r2SCAN predicts that Ni2Ge (P2_1/m, monoclinic) has an electronic density of states at the Fermi level N(EF) of 0.35 per eV per atom. r2SCAN predicts that Sr2Ni2ZrS5 (C2/m, monoclinic) has a formation energy from the elements of -1.60 eV per atom. r2SCAN predicts that Zr2Rh (I4/mmm) has a reflectivity at 450 nm of 56 %, a reflectivity at 550 nm of 59 %, a reflectivity at 633 nm of 60 % and a reflectivity at 650 nm of 59 %. r2SCAN predicts that BaSrLaNbO6 (P222) has an energy above the ground-state hull of 38 meV per atom, a cohesive energy per atom of 6.40 eV per atom and a density of 5.83 g/cc. r2SCAN gives Mn5CuAl6 (Cmmm, orthorhombic) a volume dependence of the magnetic moment, ∂ln m/∂ln V of 1.04 and a bulk modulus of 98.8 GPa. HSE06 predicts that MnI3 (C2/m, monoclinic) has a theoretical band gap of 0.00 eV. r2SCAN predicts that Ta2FeSi2 (C2/m, monoclinic) has an iron electric field gradient (Vzz) of 3.92 ×10²¹ V/m² and a ηQ(Fe) of 0.22. r2SCAN predicts that HfZnSi (Pnma) has an avg. Bader charge (Hf) of 1.40 e, an avg. Bader charge (Zn) of -0.25 e and an avg. Bader charge (Si) of -1.15 e. r2SCAN gives TbMoO4F (P2_1/c, monoclinic) a formation energy from the elements of -3.09 eV per atom. r2SCAN predicts that Ta3W2Mo3 (Pmmm, orthorhombic) has a theoretical band gap of 0.00 eV. r2SCAN predicts that Ca8Mg2Ga (C2/m) has a first-neighbor distance r(Ca–Ga) of 3.08 Å and a first-neighbor distance r(Ca–Mg) of 3.33 Å. r2SCAN predicts that ScPtCuAl (F-43m, cubic) has an absorption cross section per particle volume (C_abs/V) for a small sphere immersed in water, 400 to 700 nm of 24 μm²/μm³ and an absorption cross section per particle volume (C_abs/V) for a small sphere immersed in water, 700 to 1350 nm of 5.1 μm²/μm³. r2SCAN gives Hf6RuIn2 (P-62m) an interband ε2 at 3 eV of 14 and an interband ε2 at 5 eV of 9.0. r2SCAN gives Ir2In3 (P-3m1, trigonal) an absorption cross section per particle volume (C_abs/V) for a small sphere immersed in water, 400 to 700 nm of 23 μm²/μm³ and an absorption cross section per particle volume (C_abs/V) for a small sphere immersed in water, 700 to 1350 nm of 7.0 μm²/μm³. r²SCAN with spin–orbit coupling predicts that C16H15BrN2O2 (Cc, monoclinic) has a SOC-induced valence-band spin splitting of 0.00 meV and a conduction-band spin splitting of 0.00 meV. r2SCAN gives Pd2ZnIn (Fm-3m, cubic) (remark: metallic, and in good metals electrons carry most of the heat) a bulk/shear modulus ratio of 5.46, a longitudinal speed of sound of 4.18 km s⁻¹, a transverse acoustic velocity of 1.61 km s⁻¹, a Debye-averaged speed of sound of 1.82 km s⁻¹, a Debye characteristic temperature of 216 K and a minimum lattice thermal conductivity κ_min of 0.65 W m⁻¹ K⁻¹. r²SCAN shifted to the HSE06 gap gives RbCO2N4 (C2/c, monoclinic) a refractive index n in the crystallographic c direction at λ = 589 nm of 1.56, a refractive index along the b axis at 589 nm of 1.93 and a refractive index at 589 nm normal to the bc plane of 2.44. r²SCAN+rVV10 predicts that Rb2Ag2SiS4 (C2/c) has an effective mass of electrons of 0.37 m_0. HSE06 predicts that Zn2TeSe (R3m, rhombohedral) has a theoretical lowest direct bandgap of 1.55 eV, a bandgap calculated with spin–orbit coupling (SOC) of 1.26 eV and a theoretical minimum direct band gap with spin-orbit coupling of 1.26 eV. In experiments on ZnSe0.5Te0.5 (alloy, F-43m), the band gap is 2.3 eV. r²SCAN+rVV10 predicts that C8H20AuClN4O2 (C2/c, monoclinic) has a theoretical band gap of 3.88 eV. r2SCAN gives CmB4O8 (C2/c, monoclinic) a Cm magnetic moment of 6.21 μ_B. r2SCAN gives Cs3AlF6 (R-3) an effective mass of electrons of 0.45 m_0. r2SCAN gives YCo2 (P6/mmm) an atomic volume of 17.6 A^3/atom. Experiment gives YCo2 (Fd-3m) a volume of 15.65 Å³/atom (diffraction). r²SCAN+rVV10 gives EuICl (Pnma, orthorhombic) an atomic volume of 29.5 A^3/atom. r2SCAN gives Ni8In (I4/mmm, tetragonal) a shortest Ni–Ni bond length of 2.40 Å and a first-neighbor distance r(Ni–In) of 2.59 Å. r²SCAN+rVV10 gives Sr3AsP (C2/c, monoclinic) an average Bader volume of Sr of 23.0 Å^3, an average Bader volume of As of 53.0 Å^3 and an average Bader volume of P of 49.4 Å^3. r2SCAN gives Mg2Pd3Al2 (R-3m, rhombohedral) a theoretical band gap of 0.00 eV. r²SCAN+rVV10 gives C10H12Cl2CuN4O2 (P-1) an elastic constant C45 of 3.1 GPa, an elastic constant C46 of 1.7 GPa and an elastic constant C56 of 0.7 GPa. r2SCAN predicts that TaRhPt4 (C2/m, monoclinic) has a (ρλ)_max (worst transport axis) of 12.2 ×10⁻¹⁶ Ω m². r2SCAN gives Ba2EuCmO6 (Fm-3m, cubic) a formation energy from the elements of -2.90 eV per atom. r2SCAN gives Ba3Sb2O6 (C2/m, monoclinic) a conduction-band density-of-states effective mass of 0.42 m_0, a Nc at 300 K of 6.8e+18 per cm³, an energy separation to the next conduction band of 0.45 eV, a hole effective mass mh* of 0.56 m_0, a density of states effective mass of holes of 0.84 m_0 and a NV (300 K) of 1.9e+19 per cm³. r2SCAN gives NiCuSn2 (P-3m1, trigonal) an absolute value of the nuclear quadrupole coupling constant of copper of 29.2 MHz, a highest Cu NQR frequency of 14.6 MHz, a tin electric field gradient (Vzz) of 8.14 ×10²¹ V/m² and a ηQ(Sn) of 0.00.